Calculated properties

With DFT-PBEsol, we obtain for tetragonal scandium orthotantalate (I4₁/a, tetragonal) an average volume per atom of 10.7 Å^3/atom.

Calculations on tetragonal hafnium iridium antimonide HfIrSb (P4̄2m, tetragonal) with PET-OMat-S (machine-learned potential) yield an average volume per atom of 21.7 Å^3/atom.

With r2SCAN+rVV10, we obtain for tetragonal Co₂HfBSi (I4mm, tetragonal) an average volume per atom of 11.4 Å^3/atom.

Experiment gives PbSnO3 (Fd-3m) a volume of 15.39 Å³/atom (diffraction). With DFT (LDA), we obtain for rhombohedral lead metastannate (R3c, rhombohedral) an average volume per atom of 13.1 Å^3/atom.

Calculations on monoclinic barium strontium tin sulfide Ba₃Sr₂SnS₆ (C2, monoclinic) with SOGGA yield an average volume per atom of 28.5 Å^3/atom.

With DFT-PBEsol, we obtain for triclinic SnAg₂BaS₃Se (P1, triclinic) an average volume per atom of 25.0 Å^3/atom.

Calculations on Cs2NaFeH6 (P-3m1) with PET-OMat-S (machine-learned potential) yield an average volume per atom of 19.2 Å^3/atom.

With SevenNet-l3i5 (machine-learned potential), we obtain for orthorhombic titanium iron ruthenium silicide Ti₃Fe₅RuSi₃ (Imm2, orthorhombic) an average volume per atom of 11.9 Å^3/atom.

Calculations on CdHg2S3 (I-4m2) with DFT-r2SCAN yield an average volume per atom of 25.8 Å^3/atom.

With DFT-r2SCAN, we obtain for tetragonal LaYBi intermetallic (P4/nmm, tetragonal) an average volume per atom of 32.8 Å^3/atom.

Experimentally, SnO2 (P42/mnm) has a volume of 11.91 Å³/atom (diffraction). Calculations on orthorhombic tin(IV) oxide (Pnma, orthorhombic) with DFT-PBEsol yield an average volume per atom of 11.7 Å^3/atom.

With PET-OMat-S (machine-learned potential), we obtain for monoclinic Zr₂Ti₃Ni₂ intermetallic (C2/m, monoclinic) an average volume per atom of 17.2 Å^3/atom.

With DFT-r2SCAN, we obtain for Nb2FePtSn2 (I-42d) an average volume per atom of 18.9 Å^3/atom.

With MACE-MPA-0 (machine-learned potential), we obtain for Pd3Pt3Ge8 (P2/m) an average volume per atom of 17.9 Å^3/atom.

Calculations on monoclinic Eu₂PtCuAl₄ intermetallic (Pm, monoclinic) with DFT-r2SCAN yield an average volume per atom of 20.5 Å^3/atom.

Experiment gives NbB (Cmcm) a volume of 11.39 Å³/atom (diffraction). With PET-OMat-S (machine-learned potential), we obtain for CrB-type niobium monoboride an average volume per atom of 11.6 Å^3/atom.